| Compound | Symmetry | Case | Theory | Remark | Result | observed |
|---|---|---|---|---|---|---|
| cubic ZrO$_2$ | - | external pressure of 2 GPa | rigid-ion Morse (force field) | - | volume 10.9 Å³ per atom | ZrO2 (Fm-3m) at ambient pressure: volume = 11.34 Å³/atom (diffraction) |
| Sr2MgWO6 | I4/m | - | PBE0 | - | theoretical smallest direct gap 5.128 eV | optical gap = 3.6 eV (onset of absorption, approximate) |
| Sb$_2$Se$_3$ | C2/m, no. 12 | - | r2SCANh | doubtful: the step to a band edge, which was taken from another method's bands, may not hold here | theoretical smallest direct gap 0.666 eV | Sb2Se3 (orthorhombic, Pnma): smallest direct gap = 1.17 eV (298 K) |
| ZrC | P6$_3$mc, no. 186 | - | r2SCAN | - | volume 15.3 Å³ per atom | ZrC (Fm-3m): volume = 12.98 Å³/atom (298 K, diffraction) |
| ordered W$_{0.5}$Mo$_{0.5}$Te$_2$ | P$\bar{6}$m2, no. 187 | external pressure of 1.5 GPa | HSE06@PBE | - | theoretical smallest direct gap 1.502 eV | - |
| ordered Mg$_{0.2}$Zn$_{0.8}$O | P6$_3$mc, no. 186 | - | PBEsol | - | mean electron mass 0.19 electron masses | - |
| Zr$_2$TiO$_6$ | I4/mmm, no. 139 | - | LDA | doubtful: it includes the strain energy of another functional's geometry | energy of formation -3.58 eV per atom | - |
| B$_8$N$_7$P | Cm, no. 8 | ε_[100] = -1.6%, uniaxial | GFN1-xTB (tight binding) | - | volume 6.5 Å³ per atom | - |